{"formula": "intermetallic Ag2CuSn", "sg": "P21/m", "case": "+0.5% uniaxial strain parallel to [001]", "xc": "PBEsol", "N(E) within ~0.2 eV of E_F [states/eV per atom]": 0.249, "E_strained − E_unstrained [meV/atom]": 0.053, "uniaxial tensile stress (negative in compression) [GPa]": 0.192}
{"formula": "gold antimonide (Au5Sb)", "sg": "R32", "xc": "PBE", "remark": "doubtful", "unit-cell edge length c [Å]": 14.20}
{"formula": "Hf3Sn4GeN8", "sg": "Pm", "case": "(100) plane strained biaxially by +0.5%", "xc": "LDA", "cell volume per atom [Å^3/atom]": 15.6}
{"formula": "CsCl-type HgLa", "xc": "r²SCAN", "N(E) within ~0.2 eV of E_F [states/eV per atom]": 1.351, "average electron speed at the Fermi level [10⁵ m/s]": 3.238}
{"formula": "In4PAs2Sb", "sg": "Pmm2", "xc": "GFN1-xTB (tight binding)", "cell volume per atom [Å^3/atom]": 29.0}
{"formula": "tungsten molybdenum oxide (WMoO4)", "sg": "Cm", "xc": "PBE+D3(BJ)", "cell volume per atom [Å^3/atom]": 11.5}
{"formula": "indium nitride (InN)", "sg": "P63/mmc", "xc": "PET-OMAD-S (machine-learned potential)", "cell volume per atom [Å^3/atom]": 13.0, "experiment": "InN (P63mc): volume = 15.39 Å³/atom (diffraction)"}
{"formula": "lithium strontium gallium telluride (Li3SrGaTe4)", "sg": "P-43m", "xc": "PBEsol", "CBM effective mass [m_0]": 0.27}